First-principles data

DFT (PBEsol) predicts that gold (5 GPa) has a lattice parameter along the a axis of 4.046 Å, a mass density of 19.75 g/cm3, a mean nearest-neighbour (NN) spacing of 2.861 Å, a min. Au–1NN distance of 2.861 Å, a longest Au–X distance (X = first-shell neighbor) of 2.861 Å and a ΔV/V of -2.594 %. Measurements on Au (Fm-3m) at ambient pressure find a density of 19280 kg/m³ (bulk). Measurements on Au (fcc, Fm-3m) at ambient pressure find a = 4.08 Å.
DFT (PBEsol) predicts that trigonal MgZn2O3 in P3m1 (-1.2% equibiaxial strain in (0001)) has a lattice parameter along the a axis of 3.215 Å, a unit cell dimension c of 15.71 Å, a mass density of 4.793 g/cm3, a mean nearest-neighbour (NN) spacing of 1.965 Å, a min. O–1NN distance of 1.951 Å and a longest O–X distance (X = first-shell neighbor) of 1.979 Å.
DFT (PBEsol) gives rhombohedral In2GaAlO6 in R3 (-1.2% equibiaxial strain in (0001)) a lattice parameter along the a axis of 5.173 Å, a unit cell dimension c of 13.91 Å, a mass density of 6.527 g/cm3, a mean nearest-neighbour (NN) spacing of 1.966 Å, a min. In–1NN distance of 2.069 Å and a longest In–X distance (X = first-shell neighbor) of 2.271 Å.
DFT (PBE) gives cubic SnSiO4 in F-43m a lattice parameter along the a axis of 8.167 Å, a mass density of 2.570 g/cm3 and a mean nearest-neighbour (NN) spacing of 1.669 Å.
DFT (PBE) gives open-framework silicon (Si24) (4 GPa) a lattice parameter along the a axis of 3.791 Å, a lattice parameter b of 10.62 Å, a unit cell dimension c of 12.51 Å, a mass density of 2.221 g/cm3, a mean nearest-neighbour (NN) spacing of 2.316 Å and a min. Si–1NN distance of 2.315 Å. In the lab, Si (Cmcm) shows a = 3.815, b = 10.684, c = 12.628 Å (single crystal, 100 K, single-crystal X-ray diffraction, on the paper's own axes). In the lab, Si (Si24, Cmcm) at ambient pressure shows a density of 2.163 g/cm³.
r2SCAN meta-GGA predicts that trigonal lead metaantimonate in P-31m has a lattice parameter along the a axis of 5.318 Å, a unit cell dimension c of 5.409 Å, a mass density of 6.853 g/cm3, a mean nearest-neighbour (NN) spacing of 2.061 Å, a min. Pb–1NN distance of 2.574 Å and a longest Pb–X distance (X = first-shell neighbor) of 2.574 Å. As measured, it has a = 5.295, c = 5.372 Å (single crystal, single-crystal X-ray diffraction).
DFT (PBE) predicts that cubic zinc sulfate in F-43m (1.5 GPa) has a lattice parameter along the a axis of 7.808 Å, a mass density of 2.253 g/cm3, a mean nearest-neighbour (NN) spacing of 1.543 Å, a min. O–1NN distance of 1.470 Å, a longest O–X distance (X = first-shell neighbor) of 1.470 Å and a ΔV/V of -1.952 %. When ZnSO4 (zinkosite, Pnma) at ambient pressure is measured, the density is 3.883 g/cm³ (298 K).
r2SCAN meta-GGA predicts that orthorhombic Mg2Cd2STe3 in Pmm2 has a lattice parameter along the a axis of 4.493 Å, a lattice parameter b of 9.002 Å, a unit cell dimension c of 6.233 Å, a mass density of 4.534 g/cm3 and a mean nearest-neighbour (NN) spacing of 2.651 Å.
DFT (PBEsol) predicts that orthorhombic Ni3Ag3Sn2 in Amm2 has a lattice parameter along the a axis of 4.440 Å, a lattice parameter b of 5.621 Å, a unit cell dimension c of 9.801 Å, a mass density of 10.01 g/cm3, a mean nearest-neighbour (NN) spacing of 2.659 Å and a min. Ni–1NN distance of 2.595 Å.
DFT (PBEsol) gives Hf2ZrMoN4 in P3m1 a lattice parameter along the a axis of 3.041 Å, a unit cell dimension c of 11.36 Å, a mass density of 10.95 g/cm3, a mean nearest-neighbour (NN) spacing of 2.234 Å, a min. Zr–1NN distance of 2.307 Å and a longest Zr–X distance (X = first-shell neighbor) of 2.328 Å.
DFT (PBE) predicts that monoclinic Sb4Bi3Br3 in C2/m (4 GPa) has a lattice parameter along the a axis of 22.45 Å, a lattice parameter b of 3.924 Å, a unit cell dimension c of 6.905 Å, a mass density of 7.464 g/cm3, a mean nearest-neighbour (NN) spacing of 3.024 Å and a min. Bi–1NN distance of 3.022 Å.
r2SCAN meta-GGA predicts that orthorhombic MgZnO2 in Pmc21 (uniaxially strained by +3% along [100]) has a lattice parameter along the a axis of 3.363 Å, a lattice parameter b of 5.545 Å, a unit cell dimension c of 5.097 Å, a mass density of 4.252 g/cm3, a mean nearest-neighbour (NN) spacing of 1.972 Å and a min. Mg–1NN distance of 1.970 Å.
DFT (PBEsol) gives orthorhombic Mg2Zn3O5 in Imm2 a lattice parameter along the a axis of 3.244 Å, a lattice parameter b of 16.18 Å, a unit cell dimension c of 4.516 Å, a mass density of 4.552 g/cm3, a mean nearest-neighbour (NN) spacing of 1.970 Å and a min. Mg–1NN distance of 1.965 Å.
r2SCAN meta-GGA gives hexagonal Mg2Cu in P6222 (uniaxially strained by -2% along [1-100]) a lattice parameter along the a axis of 5.151 Å, a unit cell dimension c of 13.55 Å, a mass density of 3.540 g/cm3, a mean nearest-neighbour (NN) spacing of 2.660 Å, a min. Cu–1NN distance of 2.576 Å and a longest Cu–X distance (X = first-shell neighbor) of 2.731 Å.
DFT (PBEsol) predicts that Na2Mn2CS in P4mm has a lattice parameter along the a axis of 3.522 Å, a unit cell dimension c of 8.615 Å, a mass density of 3.107 g/cm3 and a mean nearest-neighbour (NN) spacing of 2.318 Å.
DFT (PBE) predicts that tetragonal CaOsS3 in I4/mcm has a lattice parameter along the a axis of 5.892 Å, a unit cell dimension c of 11.05 Å, a mass density of 5.654 g/cm3, a mean nearest-neighbour (NN) spacing of 2.497 Å and a shortest Os–X distance (X any atom) of 2.295 Å.